Simulation summary

## Hf2NSe in R3m
HSE06 results
volume: 15.3 A^3/atom

## GaInAsSb in P3m1
PET-OMat-S (machine-learned potential) results
volume: 29.9 A^3/atom

## In3AlAs2P2 in P3m1
r2SCAN results
volume: 25.7 A^3/atom

## trigonal GaAlAsSb in P3m1, 4 GPa
PET-OMAD-S (machine-learned potential) results
volume: 24.1 A^3/atom

## monoclinic ordered Ba2Se0.5S2.5 in Cm
OFR2 results
volume: 28.9 A^3/atom

## tetragonal ordered MgS0.8Te0.2 in I-4
LDA results
volume: 24.2 A^3/atom

## cubic Nb3CrC4 in Pm-3m
HISS results
volume: 10.6 A^3/atom

## RbK4CuO2S in P4/mmm
PBEsol results
volume: 26.6 A^3/atom

## tetragonal MoGa2Al in I4/mmm
WC results
volume: 14.9 A^3/atom

## B2S3 in Cmc21
r2SCAN+D3(BJ) results
volume: 14.1 A^3/atom
measured: B2S3 (P21/c): volume 20.04 Å³/atom (diffraction)

## tetragonal La5YAu4Zn2 in I4mm
PBEsol results
volume: 24.9 A^3/atom

## cubic SrAl2Y in Fm-3m
TPSS results
volume: 26.1 A^3/atom

## monoclinic Cu2CdGeSSe3 in Cm, 4 GPa
LDA results
volume: 20.6 A^3/atom

## cubic ZnCu7 in Fm-3m
GFN1-xTB (tight binding) results
volume: 14.4 A^3/atom

## monoclinic Na2LaBiS4 in P2/m
r2SCAN results
volume: 24.7 A^3/atom

## orthorhombic Y4As3S in Cmmm
HSE06 results
volume: 23.6 A^3/atom

## tetragonal ZrTiAg in P4/nmm
r2SCAN-L results
volume: 19.2 A^3/atom

## trigonal ZrMo2Se8 in P-3m1
optB88-vdW results
volume: 29.2 A^3/atom

## rhombohedral GeSi6C in R3m
PBEsol results
volume: 18.0 A^3/atom

## monoclinic Rb2Li2ThO4 in C2/m
r2SCAN+D3(BJ) results
volume: 15.8 A^3/atom

## monoclinic Rb2TlInO4 in P2/m, (010)-plane biaxial strain: +1%
PBEsol results
volume: 16.2 A^3/atom

## MgYZr2C in P4/mmm
PET-OMAD-S (machine-learned potential) results
volume: 20.3 A^3/atom

## orthorhombic ZrTiNi4Si4 in Cmmm
AM05 results
volume: 13.0 A^3/atom

## rhombohedral InGa4P3As2 in R3m
HSE06 results
volume: 22.4 A^3/atom

## triclinic Pb3Sn3Se4S2 in P1
r2SCAN+rVV10 results
volume: 28.0 A^3/atom

## Tl3VO4 in Imm2
HSE06 results
volume: 20.7 A^3/atom

## trigonal hafnium molybdate in P-3m1, (0001)-plane biaxial strain: -2.4%
r2SCAN+rVV10 results
volume: 15.6 A^3/atom

## Rh3AuAl4 in P4/mmm
r2SCAN+SOC results
volume: 13.9 A^3/atom

## monoclinic Ba2Ca2SiGeTe8 in Pm
r2SCAN results
volume: 35.7 A^3/atom

## monoclinic Co2NiSi3P6 in C2
PBEsol results
volume: 16.3 A^3/atom

## rock-salt cadmium sulphide, uniaxial strain ∥ [111]: -0.5%
MS-B86bl results
volume: 20.7 A^3/atom
measured: unstrained CdS (F-43m): volume 24.81 Å³/atom (diffraction)

## Mg6ZnSn in Amm2
HISS results
volume: 21.7 A^3/atom